Calculated properties

When Sn3Ge2SiN8 (R3m) is calculated with GLLB-SC, the computed energy gap is 1.88 eV. When AlAg3La2 (Fmmm) (+6.75% shear deformation between [001] and [010]) is calculated with WC, the computed energy gap is 0.00 eV. When NiV (P4/mmm) is calculated with GGA-PBEsol, the computed energy gap is 0.00 eV. We ran r²SCAN on Al3Ga2InAs6 (P3m1) and found that its computed energy gap is 0.99 eV. When Tl2PtF6 (P-3m1) is calculated with LAK, the computed energy gap is 2.73 eV. We ran N12 on BiLaZn2O6 (R-3) (+1.8% shear deformation between [11-20] and [1-100]) and found that its computed energy gap is 2.04 eV. When Ag2GaBiGeO6 (C2) is calculated with LAK, the computed energy gap is 2.53 eV. When TaTiIr10 (Pmmm) (+2% biaxial strain in the (001) plane, other dimensions held) is calculated with r²SCAN, the computed energy gap is 0.00 eV. We ran HSE on MgAu2SiTe4 (I-42m) and found that its computed energy gap is 0.70 eV. When GaIn3N4 (R-3m) (at 2.5 GPa) is calculated with HSE, the computed energy gap is 1.54 eV. When Si2SSe3 (C2/m) (C2/m chemical order, 0% hetero-pairs) is calculated with HSEsol, the computed energy gap is 3.06 eV. When Ta2O5 (Pmmn) (+1% uniaxial strain along [100]) is calculated with HSE, the computed energy gap is 3.53 eV. As measured, unstrained Ta2O5 (phase not stated) has a band gap of 3.9 eV. When In4Al3P6Sb (R3m) (on the lattice of In4Al3As6Sb) is calculated with r²SCAN, the computed energy gap is 0.37 eV. We ran SCAN+rVV10 on PtTiO4 (Imm2) and found that its computed energy gap is 0.32 eV. When W2Ca6N6O (R-3) (at 3 GPa) is calculated with HSE, the computed energy gap is 2.06 eV. When TiCu2Se2Te (Imm2) (+1.5% isotropic strain within the (001) plane) is calculated with LDA, the computed energy gap is 0.30 eV. We ran r²SCAN0 on C6H5NO3 (P2_1/m) (at 1 GPa) and found that its computed energy gap is 4.68 eV. We ran GW (G₀W₀@HSE06) on Sc2Sb4O8BrCl (I4/mmm) and found that its computed energy gap is 2.29 eV. When Rh4P4Se3S (R3) is calculated with GW (G₀W₀@PBEsol), the computed energy gap is 1.86 eV. When Al2B2PAs3 (Cm) is calculated with r²SCAN, the computed energy gap is 0.75 eV. We ran HSE on Ni3Zr3Ge2Si (P-62m) and found that its computed energy gap is 0.00 eV. When In6Al3GaP10 (Pm) (-1.5% biaxial strain in the (100) plane) is calculated with r²SCANh, the computed energy gap is 2.03 eV. When NiWP2 (P63/mmc) is calculated with HSE12s, the computed energy gap is 0.00 eV. We ran HSE on LiNbO3-type NiTiO3 (remark: not the ground state) and found that its computed energy gap is 3.69 eV. We ran GGA-PBEsol on WHf2Si2C5 (R3m) and found that its computed energy gap is 0.00 eV. When YLu2As3 (I4/mmm) is calculated with WC, the computed energy gap is 0.00 eV. When VLi3O4 (P2/c) (-1% uniaxial deformation along [010]) is calculated with sX-LDA, the computed energy gap is 3.74 eV. In the lab, unstrained VLi3O4 (Pmn21) shows an optical gap of 3.87 eV (single crystal, UV-visible transmission edge). We ran GGA-PBEsol on Hf2Te (Cmcm) and found that its computed energy gap is 0.00 eV. When Cd2Si2PAs3 (P1) (P1 chemical order, 58% hetero-pairs) is calculated with GAM, the computed energy gap is 0.00 eV. We ran SCAN on Be4RbAs2P (C2/m) and found that its computed energy gap is 0.28 eV. When CFN (Pmmn) is calculated with HSE06+D3(BJ), the computed energy gap is 7.01 eV. We ran M05-2X on Bi4Sb2Se9 (Cm) and found that its computed energy gap is 2.67 eV.